In6Se5S [Cm], sheet, 1 layer by PBE0@PBE => calculated smallest direct gap 3.091 eV
In2AlAs3 [P3m1], (11-20) surface, 6.3 Å film by HSE06@PBE => electron affinity 4.47 eV
alpha-V2CuO6 [P-1] by LDA => largest spin moment on one atom 0.315 μB; vs measured: V2CuO6 (triclinic, P-1): ordered moment 0.7 μB (for Cu, 0 K, powder neutron diffraction with NMR extrapolation)
Ge [Ia-3] by PET-MAD-S 1.6 (machine-learned potential) => volume 21.2 Å³/atom; vs measured: Ge (Fd-3m): volume 22.64 Å³/atom (298 K, diffraction)